Simulation summary

[r2SCAN] SnSi₂ (Imm2), (010)-oriented surface, 12.3-Å-thick slab passivated with hydrogen: ionisation energy = 4.6 eV
[HSE06@PBE] beta-ZnP2 (P21/c), (001) surface, 7.4 Å film (remark: doubtful: the step to a band edge, which was taken from another method's bands, may not hold here): ionisation energy = 5.3 eV
[r2SCAN] GaInO₃, slab cut parallel to the (100) plane, ca. 13 Å thick, in the ordered crystal's own setting: ionisation energy = 7.0 eV
[PBEsol] ReSi (P213), (001) surface, 4.8 Å film: γ_surf = 2.2 J/m²
[r2SCAN] Sc4InN5 (I4/mmm): calculated largest energy gap near the Fermi level = 0.615 eV, calculated energy of the lowest unoccupied state relative to the highest occupied state = 0.615 eV
[HSE06@PBE] stishovite (SiO₂) (P4₂/mnm), (110)-oriented surface, 6.0 Å thin film: EA = 3.4 eV [measured: SiO2 (amorphous): electron affinity 0.9 eV (300 K, approximate)]
[HSE03] Ga₃AlP₃As (Amm2): calculated band gap = 1.8 eV
[PBE+D3(BJ)] GeP (C2/m): length of lattice vector a = 14.47 Å, cell parameter along the b axis = 3.680 Å, cell length c = 8.986 Å [measured: a = 15.195, b = 3.634, c = 9.194 Å (single crystal, single-crystal X-ray diffraction, on the paper's own axes)]
[PBE] Cu₂CaSrO₄ (I4/mmm): length of lattice vector a = 5.539 Å, cell length c = 6.696 Å
[PBEsol] 2H-SiC (P6₃mc), aluminum-on-silicon substitution, 1 in every 18 substituted: length of lattice vector a = 3.084 Å, cell length c = 5.074 Å, average distance from the dopant site to its 4 nearest neighbors = 1.983 Å, atomic volume change ΔΩ/Ω0 = 0.908 %
[MACE-MPA-0 (machine-learned potential)] Ba3B6Sn2O16 (P-1): incompressibility = 68 GPa
[MACE-MPA-0 (machine-learned potential)] Al₄BAs₅ (Cm), neutral aluminum vacancy defect (site 4 of 4), 30-atom supercell, referenced to the pure elements: ΔEf = 3.1 eV
[PBE] MgB₂TiO₆ (R-3), aluminum-on-titanium substitution, 1 in every 4 substituted: energy of substitution = 2.5 eV
[PET-MAD-S 1.6 (machine-learned potential)] demicheleite-(I) (BiSI): ΔHf = -0.6 eV/atom [measured: formation enthalpy -116.3 kJ/mol (powder, 298 K, decomposition pressure measurements)]
[SevenNet-0 (machine-learned potential)] HgMnSeTe (P3m1) (remark: not the ground state): ΔHf = -0.2 eV/atom
[PBE] ScPO₄ (I-4), lead-on-scandium substitution, 1 in every 4 substituted: total spin magnetic moment of the cell = 1 μ_B, maximum local spin moment = 0.120 μ_B